Task: estimate the SevenNet-l3i5 (machine-learned potential) result for CrRh2Sn (I4/mmm, tetragonal) (+2% uniaxial strain along [110]).
Answer: V/N 15.5 Å³ per atom

Q: What does LDA give for ordered Mg2.5Cd0.5Pt2Au (I4/mmm, tetragonal) (at 10 GPa)?
A: The V/N is 14.8 Å³ per atom.

Task: estimate the LDA result for zirconium orthogermanate (ZrGeO4) (Cmmm, orthorhombic) (at 4 GPa).
Answer: V/N 10.6 Å³ per atom
Experimentally, ZrGeO4 (I41/a) at ambient pressure has a volume of 10.41 Å³/atom (diffraction).

Q: What does MACE-MPA-0 (machine-learned potential) give for TaWAl (Fmm2)?
A: The V/N is 16.2 Å³ per atom.